We ran DFT-PBE on monoclinic Mg2Hg3STe4 (space group No. 8) and found that its formation enthalpy is -0.5 eV atom⁻¹. We ran SCAN on cubic Li2PdIn (space group No. 216) and found that its calculated electronic band gap is 0.0 eV. When Pb2HfTiO6 (space group Amm2) is calculated with DFT-PBEsol, the lowest optical phonon frequency at Γ (imaginary shown as negative) is -71.04 cm^-1, the orientationally averaged electronic relative permittivity εr,∞ is 6.704 and the long-wavelength index of refraction (isotropic average) is 2.589. We ran DFT-PBEsol on tetragonal Zr2GeSiO8 (space group No. 82) and found that its formation enthalpy is -2.9 eV atom⁻¹. When rhombohedral AuNiS2 (space group No. 166) is calculated with PET-OMat-S (machine-learned potential), the atomic volume is 18 A^3/atom. When cubic La2ScGaO6 (space group No. 225) (at 15 gigapascals) is calculated with DFT-PBEsol, the lattice parameter a is 7.705 Å, the density ρ is 7.095 g/cc, the average nearest-neighbor distance ⟨dNN⟩ is 2.060 Å, the min. La–1NN distance is 2.724 Å, the largest La–ligand distance in the first coordination shell is 2.724 Å and the volumetric strain is -6.753 %. When CaSO4 (space group F-43m) is calculated with MACE-MPA-0+D3(BJ) (machine-learned potential), the atomic volume is 25 A^3/atom. In experiments on CaSO4 (Cmcm), the volume is 12.63 Å³/atom (diffraction). When orthorhombic LaScO3 (space group Pnma) is calculated with HSEsol, the calculated electronic band gap is 5.8 eV. In experiments on it, the band gap is 6.0 eV (onset of optical conductivity). When tetragonal Ba2FeMoO6 (space group No. 123) is calculated with PW91, the electronic density of states near the Fermi level (within about 0.2 eV) is 0.263 states/eV per atom, the spin polarisation near the Fermi level is -39.99 % and the maximum local spin moment is 3.470 μB. In the lab, Ba2FeMoO6 (Fm-3m) shows an ordered moment of 4.1 μB (for Fe, give or take 0.1, at 10 K, by neutron diffraction, on a powder). We ran rigid-ion Morse (force field) on tetragonal TiO2 (space group No. 136) (lattice parameters set to SnO2 values) and found that its elastic stiffness c44 is 54.76 GPa, its νH is 0.246, its vL (polycrystal) is 7.294 km/s, its shear sound speed (polycrystalline) is 4.235 km/s and its Debye temperature ΘD from the average sound velocity is 611.7 K. In the lab, unstrained TiO2 (P42/mnm) shows a C44 of 124 GPa. In the lab, unstrained TiO2 (rutile, P42/mnm) shows a Poisson's ratio of 0.28, a longitudinal speed of sound of 9.15 km/s (polycrystal), a transverse speed of sound of 5.14 km/s (polycrystal, Hill average from single-crystal data) and a Debye temperature of 758 K. We ran Tersoff (force field) on rhombohedral ordered Ge0.75Si0.25 (space group No. 160) (under biaxial strain of -2.4% in the (11-20) plane) and found that its atomic volume is 21 A^3/atom. We ran r2SCAN+rVV10 on orthorhombic Pb3HfTi2O9 (space group No. 65) (at 4 gigapascals) (remark: doubtful) and found that its harmonic average of the effective mass of holes over crystal directions is 0.471 mₑ.